{"compound": "cadmium metastannate", "space_group": "R3c, No. 161", "method": "PBEsol", "volume [Å³/atom]": 12.4}
{"compound": "Ni3RuCo4Si3Ge", "space_group": "Pm, No. 6", "method": "HSE06", "remark": "doubtful", "volume [Å³/atom]": 11.6}
{"compound": "YZrSb", "space_group": "I4/mmm", "method": "PBEsol", "volume [Å³/atom]": 24.4}
{"compound": "Sc4CSeS2", "space_group": "I4/mmm, No. 139", "method": "PET-OMat-S (machine-learned potential)", "volume [Å³/atom]": 17.4}
{"compound": "TiFeCuAl", "space_group": "F-43m, No. 216", "method": "PET-OMat-S (machine-learned potential)", "volume [Å³/atom]": 13.1}
{"compound": "HfTi2C3", "space_group": "I4/mmm", "method": "PBEsol", "volume [Å³/atom]": 10.7}
{"compound": "SrCrF6", "space_group": "R-3m, No. 166", "method": "r2SCAN", "volume [Å³/atom]": 12.5, "measured": "volume 12.52 Å³/atom (diffraction)"}
{"compound": "TaSiP", "space_group": "P4/nmm", "method": "r2SCAN+SOC", "volume [Å³/atom]": 15.1}
{"compound": "tin selenide", "space_group": "P21/m, No. 11", "method": "LDA", "volume [Å³/atom]": 25.4, "measured": "SnSe (Fm-3m): volume 27.27 Å³/atom (diffraction)"}
{"compound": "BeZnTe2", "space_group": "Pmn21", "method": "HSE06", "volume [Å³/atom]": 25.5}
{"compound": "TiAlV2C4", "space_group": "C2/m, No. 12", "method": "r2SCAN", "volume [Å³/atom]": 9.3}
{"compound": "Ir5InGa4", "space_group": "P4/mmm", "method": "SevenNet-0 (machine-learned potential)", "volume [Å³/atom]": 15.0}
{"compound": "NpPd3", "space_group": "P63/mmc", "method": "PBEsol", "volume [Å³/atom]": 16.9, "measured": "NpPd3 (Pm-3m): volume 16.84 Å³/atom (diffraction)"}
{"compound": "CsRbSr2Sb2", "space_group": "P4mm, No. 99", "method": "optB88-vdW", "volume [Å³/atom]": 47.3}
{"compound": "Pt8CuAg", "space_group": "P4/m, No. 83", "method": "r2SCAN", "volume [Å³/atom]": 15.1}
{"compound": "Y2Au2Bi", "space_group": "P4/mbm, No. 127", "method": "PBEsol", "volume [Å³/atom]": 23.8}
{"compound": "Ca4Ru4BC3", "space_group": "I4mm", "method": "r2SCAN", "volume [Å³/atom]": 19.3}
{"compound": "Ba2Sr2SiGe", "space_group": "P-4m2, No. 115", "method": "r2SCAN", "volume [Å³/atom]": 40.3}
{"compound": "Co2AgAl3", "space_group": "P4/mmm, No. 123", "method": "HSE06", "volume [Å³/atom]": 13.0}
{"compound": "SrIn8", "space_group": "I4/mmm, No. 139", "method": "PBEsol", "volume [Å³/atom]": 26.6}
{"compound": "Sr2ZnPAs", "space_group": "Cmc21, No. 36", "method": "r2SCAN", "volume [Å³/atom]": 26.3}
{"compound": "BaPbTi2O6", "space_group": "Pmm2", "method": "HSE06", "volume [Å³/atom]": 12.7}
{"compound": "Gd2SCl4", "space_group": "C2/c, No. 15", "method": "r2SCAN", "volume [Å³/atom]": 23.9}
{"compound": "Ga2BAs2Sb", "space_group": "Imm2", "method": "BEEF-vdW", "volume [Å³/atom]": 22.1}
{"compound": "Zr3Ti3FeSe2", "space_group": "P31m, No. 157", "method": "PBEsol", "volume [Å³/atom]": 16.9}
{"compound": "Cd3STe2", "space_group": "P3m1", "method": "HSE06", "volume [Å³/atom]": 31.9}
{"compound": "BaCaAl4O8", "space_group": "Pm, No. 6", "method": "rigid-ion Morse (force field)", "volume [Å³/atom]": 11.1}
{"compound": "V3Ru5", "space_group": "Pbam, No. 55", "method": "PBEsol", "volume [Å³/atom]": 13.2}
{"compound": "YCo4Sn2Ge4", "space_group": "I-42m, No. 121", "method": "r2SCAN", "volume [Å³/atom]": 16.2}
{"compound": "BeZnSe2", "space_group": "Pmc21, No. 26", "method": "HSE06", "volume [Å³/atom]": 19.9}
{"compound": "PtNi3", "space_group": "R-3m", "method": "r2SCAN", "volume [Å³/atom]": 12.2}
{"compound": "Zr6NiGe2", "space_group": "P-62m, No. 189", "method": "PBEsol", "volume [Å³/atom]": 19.1}